Computed values

With r2SCAN, we obtain for BaIr₂Si₂ (I4/mmm) an energy of formation of -0.90 eV per atom.
Calculations on RbTl₂InF₆ (R-3) with HSE06 yield an energy of formation of -2.39 eV per atom.
Calculations on SrRu₂O₆ (P-31m) with r2SCAN+rVV10 yield a density of 5.25 g/cm³, an energy above competing phases of -38 meV/atom and a cohesive energy of 5.30 eV/atom.
Calculations on M-YbTaO₄ with r2SCAN yield a volume of 11.9 Å³ per atom. As measured, YbTaO4 (C2/c) has a volume of 11.89 Å³/atom (diffraction).
With r2SCAN, we obtain for Th₂V₄O₁₃ (I4/mmm) an energy of formation of -3.00 eV per atom.
With HSE06 (with PBE's spin-orbit coupling added), we obtain for Tl₂Hg₃Se₄ (C2/c) (gap: HSE06, wavelength: 589, thickness: 500) a calculated excess of the least direct gap over the band gap with spin-orbit coupling of 0.13 eV.
Calculations on Fe₂WGa (Fm-3m) with r2SCAN yield an energy of formation of 0.03 eV per atom.
Calculations on Li₄Mn₂As₃ (I4/mmm) with PBE yield a volume of 17.7 Å³ per atom.
Calculations on Rb₃AuC₄ (R-3m) with r2SCAN, under hydrostatic pressure yield a bulk modulus under hydrostatic pressure of 18 GPa.
With r2SCAN, we obtain for CuMg₄Ni₂O₈ (P-1) a volume of 9.7 Å³ per atom.
Calculations on Sc2Se2IBr (Pmm2) with r2SCAN+rVV10 yield a density of 4.39 g/cm³, an energy above competing phases of 4 meV/atom and a cohesive energy of 4.64 eV/atom.
With optB86b-vdW, we obtain for Rh₄AsTe₇ (R3) a volume of 22.1 Å³ per atom.
With r2SCAN+D4, we obtain for Cd(OH)Cl (P6₃mc) a density of 4.61 g/cm³ and an energy above competing phases of -32 meV/atom.
With r2SCAN+rVV10, we obtain for Ba₂SbCl (Fm-3m) a volume of 34.5 Å³ per atom.
Calculations on CsMg(N₃)₃ (R-3) with r2SCAN yield a density of 2.29 g/cm³, an energy above competing phases of 149 meV/atom and a cohesive energy of 4.20 eV/atom.
Calculations on VMnB₄ (P6/mmm) with r2SCAN yield a density of 5.20 g/cm³, an energy above competing phases of 57 meV/atom, a cohesive energy of 5.96 eV/atom and a states at Fermi level of 0.35 per eV per atom.